Computed values

MgBeSn2As4 in I-4 / r2SCAN / mean atomic volume 24.8 Å3/atom
PtNiZn3 in C2/c / PBEsol / mean atomic volume 13.0 Å3/atom
Be2Hf in P6/mmm / PET-OMAD-S (machine-learned potential) / mean atomic volume 12.9 Å3/atom
monoclinic Sn$_6$Se$_2$S$_3$ in C2 / r2SCAN / mean atomic volume 26.2 Å3/atom
monoclinic AgGaSTe in Cc / MACE-MPA-0 (machine-learned potential) / mean atomic volume 26.7 Å3/atom
clinopyroxene CaZnGe2O6 in C2/c / PET-OMat-S (machine-learned potential) / mean atomic volume 12.5 Å3/atom; vs lab value: volume 12.01 Å³/atom (298 K, diffraction)
double perovskite La₂ZnIrO₆ / r2SCAN / mean atomic volume 12.6 Å3/atom
SrLa2S2F4 in I4/mmm / HSE06 / mean atomic volume 18.1 Å3/atom
monoclinic Nb$_2$Ni$_3$ in C2/m / PBEsol / mean atomic volume 13.2 Å3/atom
orthorhombic InGa$_4$AsSb$_4$ in Imm2 / HSE06 / mean atomic volume 28.8 Å3/atom
ScNbB3 in Cmcm / r2SCAN / mean atomic volume 10.5 Å3/atom
rhombohedral RbAu$_3$Sn in R3m / SevenNet-0 (machine-learned potential) / mean atomic volume 29.6 Å3/atom
Sc3Mn2IrSnGe2 in Amm2 / r2SCAN / mean atomic volume 18.1 Å3/atom
orthorhombic LaCoPbGeSi in Imm2 / AM05 / mean atomic volume 20.0 Å3/atom
tetragonal Sc$_3$Ni$_2$Ga in P4/mmm / r2SCAN+rVV10 / mean atomic volume 16.5 Å3/atom
monoclinic CuPS$_3$ in C2/m / r2SCAN / mean atomic volume 21.3 Å3/atom
Cs2Hg3Sn2S8 in P-1 / MACE-MPA-0 (machine-learned potential) (remark: doubtful: it relaxed to a cell whose proportions differ from the given one's by over 8%) / mean atomic volume 33.6 Å3/atom
tetragonal FeGa$_2$Se$_4$ in I$\bar{4}$2m / PBEsol / mean atomic volume 23.3 Å3/atom
monoclinic Mo$_2$As$_3$ in C2/m / PET-OMat-S (machine-learned potential) / mean atomic volume 17.6 Å3/atom
rhombohedral Pd$_6$TeS$_5$ in R32 / PET-OMAD-S (machine-learned potential) / mean atomic volume 16.7 Å3/atom
monoclinic SrMoWS$_6$ in C2 / PET-OMAD-S (machine-learned potential) / mean atomic volume 23.0 Å3/atom
tetragonal Ta$_3$RhPt$_2$ in P4/mmm / PBEsol / mean atomic volume 15.7 Å3/atom
orthorhombic Rh$_{21}$NiPt$_2$ in Immm / r2SCAN / mean atomic volume 13.8 Å3/atom
SnPbO3 in R-3 / LDA / mean atomic volume 15.8 Å3/atom; vs lab value: SnPbO3 (Fd-3m): volume 15.39 Å³/atom (diffraction)